DFT results

formula, symmetry, case, experimental value, theory, remark, result
HfCo6Zn5, -, "(010)-oriented film, around 12 Å thick, {110} surface in the parent cubic setting, substitutional Li on the outermost Zn sites", -, DFT (PBEsol), -, mean nearest-neighbour distance 2.424 Å; thickness between the outermost atoms 12.21 Å; minimum distance d_min from a substitution site to any atom in the rest of the slab 2.585 Å
FeZnO3, R-3, -, -, DFT (PBEsol), -, density of states N(E) averaged over approximately EF ± 0.4 eV 0.521 states/eV per atom; spin polarization ratio near the Fermi energy -97.56 %; maximum local spin moment 1.597 μB
ordered Hg0.2Zn0.8Te, I-4m2, -, -, PET-MAD-S 1.6+D3(BJ) (machine-learned potential), -, min. optical phonon freq. at Γ (imag. as negative) 27.63 cm-1
scheelite-type ScVO4, I4_1/a, "As_{V}, 1/8 substitution", -, r2SCAN meta-GGA, -, energy of substitution 3.8 eV
Pt3Au, R-3m, "neutral C interstitial, 36-atom cell, Pt-rich", -, DFT (PBEsol), doubtful: it relaxed to a cell whose proportions differ from the given one's by over 8%, defect formation energy 1.7 eV
CaYRh4Sn2, P-6m2, "(11-20) surface, 11.1 Å film", -, r²SCAN+SOC, doubtful: it includes the strain energy of another functional's geometry, surface energy σ 1.3 J m⁻²
NbPd4, I4/m, "(100)-oriented surface, 9.4 Å thick film", -, HSE06 hybrid DFT, -, calculated electronic band gap 0.0 eV
BaTl2MoWO8, R3m, -, -, HSE06 hybrid DFT, -, average volume per atom 19 Å3/atom
Na2CaPbCl6, R3, "S_{Cl} (site 2 of 2), 1/18 substitution", -, r²SCAN+rVV10, -, calculated largest energy gap near the Fermi level 3.269 eV; calculated HOMO-LUMO energy gap ΔEHL 0.964 eV
Sc2Al3Ge2, C2/m, -, -, MACE-MPA-0 (machine-learned potential), -, min. optical phonon freq. at Γ (imag. as negative) 103.8 cm-1
CoPtSe4, P1, -, -, HSE06 hybrid DFT, doubtful: it includes the strain energy of another functional's geometry, formation enthalpy -0.4 eV atom⁻¹
beta-MoB, -, "Au_{Mo}, 25% Au substitution", -, AM05, -, density of states N(E) averaged over approximately EF ± 0.4 eV 0.383 states/eV per atom
BiSb3SeTe5, Imm2, -, -, r2SCAN meta-GGA, doubtful: the cell and its end members may not have kept one structure, mixing enthalpy with respect to Imm2 Sb4SeTe5 and Imm2 Bi4SeTe5 -2.540 meV atom⁻¹
Sb2SeTe2, P2_1/m, "V_{Sb}⁰ (next to 1 Se and 5 Te), vs. pure elements, 40 atoms/cell", -, DFT-LDA, doubtful, defect formation energy 1.3 eV
hexagonal WSi2, -, "Zr_{W}, 16.7% Zr substitution", -, HSE06 hybrid DFT, -, calculated HOMO-LUMO energy gap ΔEHL 0.000 eV
SrSn2Te3, Immm, -, -, MACE-MPA-0 (machine-learned potential), -, formation enthalpy -0.8 eV atom⁻¹
Cr3C, Pnma, "(001) surface, 6.7 Å film", -, HSE06 hybrid DFT, -, calculated electronic band gap 0.0 eV
Ga2Al2AsSb3, C2, "neutral Ga interstitial, 32-atom cell", -, r2SCAN meta-GGA, -, largest displacement of a host atom 0.190 Å
Co3Cu5, R-3m, "(11-20)-oriented surface, 6.2 Å thick film", -, r2SCAN meta-GGA, -, workfunction 4.4 eV
MgSiO3 post-perovskite, Cmcm, -, "MgSiO3 (enstatite, Pbca): band gap 8.8 eV (300 K, normal-incidence specular reflectance)", DD-r²SCANH, -, calculated largest energy gap near the Fermi level 8.864 eV; calculated HOMO-LUMO energy gap ΔEHL 8.864 eV
Li2Sc2TiRu3O12, P1, -, -, DFT (PBEsol), doubtful: the cell and its end members may not have kept one structure, mixing enthalpy with respect to Pmc21 LiScTi2O6 and Pmc21 LiScRu2O6 16.49 meV atom⁻¹
NiSi, Pmmn, -, -, r2SCAN meta-GGA, -, density of states N(E) averaged over approximately EF ± 0.4 eV 0.258 states/eV per atom
TiMo5Al2, P-4m2, "Si substituting for Al, 1 in 8", -, DFT (PBEsol), -, density of states N(E) averaged over approximately EF ± 0.4 eV 0.590 states/eV per atom
CuHgSI, Pna2_1, "(010)-oriented surface, 8.3 Å thick film", -, HSE06 hybrid DFT, -, valence band maximum below the vacuum level 6.0 eV
Y10Sn3As3, P-62m, "Sn_{As}⁰, 32-atom supercell", -, DFT (PBEsol), -, density of states N(E) averaged over approximately EF ± 0.4 eV 0.726 states/eV per atom
Ga, Cmcm, "(010)-oriented surface, 16.0 Å thick film", Ga (Cmce): mean surface energy 0.77 J/m² (293 K), WC, doubtful: it includes the strain energy of another functional's geometry, surface energy σ 0.7 J m⁻²
Ti2Pd2Ag, P4/mbm, -, -, r²SCAN+D3(BJ)-ATM, -, formation enthalpy -0.4 eV atom⁻¹
HfTi2V2N5, I4/mmm, -, -, HSE06 hybrid DFT, -, calculated electronic band gap 0.0 eV
TaP, I4_1md, "Mo_{Ta}, 1/18 substitution", -, BLYP, -, calculated HOMO-LUMO energy gap ΔEHL 0.000 eV
SiC, Cm, "B_{C} (site 3 of 7), 14.3% B substitution", -, HSEsol, -, density of states N(E) averaged over approximately EF ± 0.4 eV 0.102 states/eV per atom
TiSe2, P6_3/mmc, "freestanding sheet, 2-layer stack", "TiSe2 (normal phase, 3 trilayers, P-3m1): band gap 0.04 eV (few layers, film, 3 layers, 300 K, ARPES lineshape fitting)", r²SCAN+D3(BJ), -, calculated electronic band gap 0.0 eV
FeCoAl2, Fm-3m, "(110)-oriented surface, 4.0 Å thick film", -, HISS, -, density of states N(E) averaged over approximately EF ± 0.2 eV 0.216 states/eV per atom; spin polarization ratio near the Fermi energy 28.02 %; maximum local spin moment 2.835 μB